C40 Si2Ta was studied in r2SCAN, where its volume per atom equals 14 A^3/atom. Experimentally, Si2Ta (P6422) has a volume of 14.47 Å³/atom (diffraction). Hf2NbAg (space group P4/mmm) was studied in HSE06, where its volume per atom equals 20 A^3/atom. Within LDA, AlHg2KS4 (space group I222) is found to have a volume per atom of 24 A^3/atom. HfPtS3Se (space group P3m1) was studied in rVV10, where its volume per atom equals 22 A^3/atom. Within HSE06, Bi2SSb (space group R-3m) is found to have a volume per atom of 28 A^3/atom. Within PBEsol, AuClI2K4 (space group P2/m) is found to have a volume per atom of 38 A^3/atom. Within PET-OMat-S (machine-learned potential), GeSi3Sn2 (space group I-4m2) is found to have a volume per atom of 26 A^3/atom. Ba3S7Ti2 (space group I4/mmm) was studied in optB88-vdW, where its volume per atom equals 25 A^3/atom. Within PBEsol, CoNb4PdTi6 (space group I4/mmm) is found to have a volume per atom of 16 A^3/atom. Bi2KMg2Na (space group P4mm) was studied in AM05, where its volume per atom equals 31 A^3/atom. Within WC, ordered Mg0.5Zn0.5Lu (space group Fm-3m) is found to have a volume per atom of 22 A^3/atom. Within MACE-MPA-0 (machine-learned potential), AlGa2NP2 (space group Imm2) is found to have a volume per atom of 17 A^3/atom. HfCuZn4 (space group P6/mmm) was studied in r2SCAN, where its volume per atom equals 15 A^3/atom. Within PBEsol, InBPSb (space group R3m) is found to have a volume per atom of 21 A^3/atom. Within PBEsol, AsBePSn (space group I2_12_12_1) is found to have a volume per atom of 21 A^3/atom. Within PBEsol, SrHgF4 (space group P4/mmm) is found to have a volume per atom of 15 A^3/atom. Within WC, IrRe3 (space group Pm-3m) is found to have a volume per atom of 14 A^3/atom. Within PBEsol, Al2As2GaP (space group I-4m2) (+2.4% biaxial strain in the (001) plane) is found to have a volume per atom of 22 A^3/atom. AgHfSi (space group P-6m2) was studied in PBEsol+SOC, where its volume per atom equals 17 A^3/atom. Within r²SCAN-L, V3Cr (space group Fm-3m) is found to have a volume per atom of 13 A^3/atom. Mg2CdO3 (space group Immm) was studied in r²SCAN+D3(BJ), where its volume per atom equals 11 A^3/atom. Sr2Cu2ZnO2Se2 (space group I4/mmm) was studied in PBEsol, where its volume per atom equals 16 A^3/atom. As2Cd (space group I4_122) was studied in HSE06, where its volume per atom equals 25 A^3/atom. BaBi2S2O4 (space group C2) was studied in SevenNet-0 (machine-learned potential), where its volume per atom equals 21 A^3/atom.